Calculated properties

compound; space group; system; method; remark; result; lab value
F2OTi; P4/mmm, no. 123; pressure: 1.5 GPa; PBEsol; doubtful; conduction-band effective mass 1.25 m₀; -
MnWF6; R-3; -0.8% biaxial strain in the (0001) plane; PBE; -; magnetic moment 0.38 μB/atom; -
BaO2Pb; Pma2, no. 28; under uniaxial strain of +3% in the [100] direction, other dimensions fixed; HSE06@PBE; -; calculated min. direct gap 2.461 eV; -
Fe2Ni2Ru; I4mm, no. 107; -; rSCAN; -; magnetic moment 1.26 μB/atom; -
Ba2O7Ta2; Imma, no. 74; under biaxial strain of +2.25% in the (010) plane; HSE06@PBE; -; calculated min. direct gap 5.068 eV; -
NaNbO3; R3c; -; PBE; -; "crystallographic density Dx 4.413 g/cm³; mean distance to the closest neighbouring atom 2.003 angstrom; a-axis lattice constant 5.544 angstrom; c-axis length 13.90 angstrom; closest interatomic contact involving niobium 1.892 angstrom"; "a = 5.486, c = 13.73 Å (84 K, diffraction); NaNbO3 (orthorhombic, Pbcm): density = 4.55 g/cm³"
AgMg; R-3m, no. 166; under biaxial strain of -1.5% in the (0001) plane; EAM (force field); doubtful: it relaxed to a cell whose proportions differ from the given one's by over 8%; volume 19.1 Å³ per atom; unstrained AgMg (Pm-3m): volume = 18.16 Å³/atom (diffraction)
Cl6Rb2Sn; P4/mnc, no. 128; -; LDA; -; calculated band gap 2.29 eV; Cl6Rb2Sn (Fm-3m): optical gap = 4.42 eV (powder, diffuse reflectance)
NiGa2S4; C2/m; +1.5% uniaxial strain along [010]; rev-vdW-DF2; -; magnetic moment 0.00 μB/atom; -
CoPd3Si4; Pm, no. 6; under biaxial strain of -2.4% in the (001) plane; PBEsol; -; "total density of states (TDOS) at EF 0.285 states/eV per atom; strain energy Es 13.35 meV atom⁻¹; ⟨σ∥⟩ (tension positive) -6.600 GPa"; -
Cd2HgS4Zn; P3m1, no. 156; ordered, space group P3m1, 20% unlike pairs; PBEsol; -; "a-axis lattice constant 4.037 angstrom; c-axis length 13.32 angstrom; crystallographic density Dx 5.469 g/cm³; mean distance to the closest neighbouring atom 2.450 angstrom"; -
pyrite-type MgTe2; -; under biaxial strain of -0.75% in the (111) plane; HSE06@PBE; -; calculated band gap 1.75 eV; -
CdMg3O8SiSn; R3m, no. 160; -; vdW-DF2; -; volume 12.1 Å³ per atom; -
LiAg3Cl4; C2/m; -1.5% biaxial strain in the (001) plane; PBE; -; "strain energy Es 1.462 meV atom⁻¹; ⟨σ∥⟩ (tension positive) -0.577 GPa"; -
CGePb2; R3m, no. 160; -; LDA; -; volume 24.7 Å³ per atom; -
GeSi; P-6m2, no. 187; -; HSE06; -; calculated min. direct gap 0.831 eV; -